Task: estimate the vdW-DF result for the (11-20) surface plane of Ca1 In2 (space group No. 194) (7.3 Å film) (remark: doubtful: it includes the strain energy of another functional's geometry).
Answer: surface formation energy 0.6 J/m^2

Task: estimate the rev-vdW-DF2 result for Au3 In3 Pd2 (space group No. 157).
Answer: density of electronic states g(E) within roughly 0.4 eV on either side of the Fermi level 0.252 states/eV per atom

Q: What does rMS-RPBEl give for B4 Pr1 (space group No. 127) (remark: doubtful: it includes the strain energy of another functional's geometry)?
A: The heat of formation is -0.6 eV/atom.

Task: estimate the PBEsol result for the (010) surface plane of Mg1 Pb2 S1 Se2 (space group No. 44) (8.8 Å film).
Answer: IP 4.2 eV

Task: estimate the HSE06 result for the (100) surface plane of Al3 Cu8 (space group No. 12) (8.0 Å film) (remark: doubtful: it includes the strain energy of another functional's geometry).
Answer: surface formation energy 1.7 J/m^2

Q: What does r²SCAN+D3(BJ) give for I3 Ni1 (space group No. 148)?
A: The magnetization M is 0.3 μ_B/atom.

Experimentally, AmCl3 (P63/m) has a volume of 24.86 Å³/atom (diffraction).
Q: What does LDA+U give for AmCl3 (space group P63/m)?
A: The cell volume per atom is 23 Å³ per atom.

Task: estimate the r2SCAN result for the (110) surface plane of Co1 Nb1 Ta1 (space group No. 69) (8.5 Å film).
Answer: average nearest-neighbor distance ⟨d_NN⟩ 2.495 Å, slab thickness d between the centres of the outermost atoms 7.410 Å and closest atom–atom distance 2.423 Å

Task: estimate the HSE06 result for a (001)-cut slab of TlCO2H (about 9 Å thick).
Answer: theoretical lowest direct band-gap energy E_dir 4.087 eV

Task: estimate the AM05 result for the (11-20) surface plane of Li1 Lu1 S1 Te1 (space group No. 156) (12.2 Å film).
Answer: theoretical electronic band gap 1.9 eV

Q: What does MACE-MPA-0 (machine-learned potential) give for Al1 Ba1 Ga1 In6 (space group No. 99) (remark: doubtful: it relaxed to a cell whose proportions differ from the given one's by over 8%)?
A: The cell volume per atom is 27 Å³ per atom.

Q: What does r²SCAN0 give for the neutral indium vacancy (site 4 of 4) in As5 Ga1 In4 (space group No. 8) (30-atom cell)?
A: The max. atomic spin moment m_s is 0.281 μ_B.

Q: What does HSE06 give for Au1 F5 Mg1 (space group No. 2) (remark: doubtful)?
A: The theoretical maximum gap around the Fermi energy is 4.380 eV.

Q: What does r2SCAN give for zirconium at the titanium position (next to 6 N) in Al2 C1 N2 Ti5 (space group No. 166) (1 in 20)?
A: The density of electronic states g(E) within roughly 0.4 eV on either side of the Fermi level is 0.428 states/eV per atom.

Q: What does EAM (force field) give for the (10-10) surface plane of Co5 Fe1 (space group No. 189) (14.8 Å film)?
A: The surface formation energy is 2.2 J/m^2.

Q: What does r2SCAN give for Al1 In3 N3 P1 (space group No. 8)?
A: The cell volume per atom is 16 Å³ per atom.